DFT-HSE06 predicts that ZnInGaSe3Te (P1) (P1 ordering, 67% unlike pairs) has a configurational energy relative to the ordered P1 structure containing 100% unlike pairs of 6.365 meV/atom.

DFT-PBEsol gives YI3O9 (P21/c) a GH of 25.59 GPa, a Young's modulus E in the Hill approximation of 60.14 GPa, a Poisson's ratio (Hill) of 0.175, a longitudinal sound speed in the polycrystalline material of 3.451 km s⁻¹ and a transverse acoustic velocity vT in polycrystalline form of 2.166 km s⁻¹.

PBEsol+DMFT predicts that D022 VPd3 (I4/mmm) has a theoretical bandgap energy of 0.00 eV.

MS0 gives CdRhF6 (R-3) a largest local spin magnetic moment μ_spin of 0.765 μB.

DFT-r2SCAN gives Ca4HfPtO8 (P2/m) (biaxially strained by -4.5% in the (010) plane) an optical transition energy (median) of 8.273 eV, a strain-induced change in total energy of 49.10 meV/atom and a direction-averaged in-plane stress σip (positive for tension) of -13.96 GPa.

GAM gives CrMnCu6 (P4/mmm) (remark: not the ground state) a magnetic moment of 1.07 μB per atom.

rev-vdW-DF2 predicts that GaSnBi (I4mm) has a theoretical bandgap energy of 0.00 eV.

MACE-MPA-0 (machine-learned potential) predicts that CeCu2Si2 (I4/mmm) has a cell volume per atom of 16.5 A^3/atom. In the lab, CeCu2Si2 (I4/mmm) shows a volume of 16.59 Å³/atom (198 K, diffraction).

DFT-PBEsol gives Ti2NiLi5 (I4/mmm) a lowest zone-centre optic mode frequency (negative when imaginary) of 77.66 cm-1.

mBEEF predicts that anti-CdI2-type Ti2O (P-3m1) has a theoretical bandgap energy of 0.00 eV.

r2SCAN+rVV10 gives ZrWS3Se (Pm) (uniaxial [001] strain of +4.5%, laterally clamped) a ⟨dNN⟩ of 2.488 Å, a minimum distance from W to its nearest neighbors of 2.442 Å and a longest W bond length in the first coordination shell of 2.582 Å.

DFT-PBEsol predicts that ZrCr6Ge6 (P6/mmm) has a formation energy per atom of -0.26 eV atom⁻¹.

DFT (LDA) gives Mn6NiAl (Pm-3) a DOS within ~0.2 eV of EF of 1.869 states/eV per atom, a spin polarisation near the Fermi level of 35.14 % and a largest local spin magnetic moment μ_spin of 2.262 μB.

DFT-r2SCAN gives CoPt6Mn5 (Cmmm) (remark: doubtful: it includes the strain energy of another functional's geometry) a formation energy per atom of -0.55 eV atom⁻¹.

DFT-r2SCAN gives Sn2Si5C6Ge (R3m) a cell volume per atom of 13.1 A^3/atom.

DFT-r2SCAN predicts that Rh8Fe (I4/mmm) has a magnetic moment of 0.21 μB per atom.

revM06 predicts that C5H8Se3 (C2/c) (with the lattice vectors of C5H8Te3) has a theoretical Eg^dir of 4.409 eV.

PBEsol+DMFT predicts that PdPt (Cmmm) has a max. long-lived d moment (PM state) of 0.074 μB, a maximum equal-time d-shell moment of 0.779 μB and a ratio of the quasiparticle effective mass to the band mass of 1.067.

DFT-r2SCAN gives MoNi2Ga (P4/mmm) a cell volume per atom of 12.4 A^3/atom.

HSE06+BSE gives wolframite-type GaTaO4 (P2/c) (+3% biaxial (001) strain at constant perpendicular cell length) (remark: doubtful: the k-points may have missed a band edge, or a crossing of bands) an EB of the lowest-lying direct exciton of 0.523 eV.

DFT-HSE06 gives La2ZnPtO6 (R-3) (remark: doubtful: it includes the strain energy of another functional's geometry) an E − E(P21/c) of 19.53 meV/atom.

DFT-r2SCAN predicts that YFeIn5 (P4/mmm) has a DOS within ~0.4 eV of EF of 0.378 states/eV per atom, a GH of 36.38 GPa, a Young's modulus E in the Hill approximation of 91.91 GPa, a largest local spin magnetic moment μ_spin of 2.601 μB, a Poisson's ratio (Hill) of 0.263 and a longitudinal sound speed in the polycrystalline material of 3.894 km s⁻¹.

MACE-MPA-0 (machine-learned potential) gives B-Ta2O5 (C2/c) a formation energy per atom of -3.02 eV atom⁻¹. Experiment gives Ta2O5 (β) a formation enthalpy of -489 kcal/mol (powder, 298.15 K, combustion bomb calorimetry).

HISS predicts that Co2SiGe (P21) has a cell volume per atom of 10.8 A^3/atom.